First-principles data

We ran SCAN on Na₃VAs₂Cl₂ (space group Fmm2) (under 1 GPa pressure) and found that its atomic volume is 23.2 Å³/atom.

When rhombohedral bismuth ferrite (+1.5% isotropic strain within the (0001) plane) is calculated with DFT-r2SCAN, the atomic volume is 12.7 Å³/atom. In experiments on unstrained BiFeO3 (R3c), the volume is 12.47 Å³/atom (295 K, diffraction).

We ran PET-OMat-S (machine-learned potential) on Ta₃W₃N₄ (space group P4mm) (+0.75% [001] uniaxial strain) and found that its atomic volume is 11.9 Å³/atom.

We ran MACE-MPA-0 (machine-learned potential) on RuFe₂Pd (space group P4/mmm) and found that its atomic volume is 13.7 Å³/atom.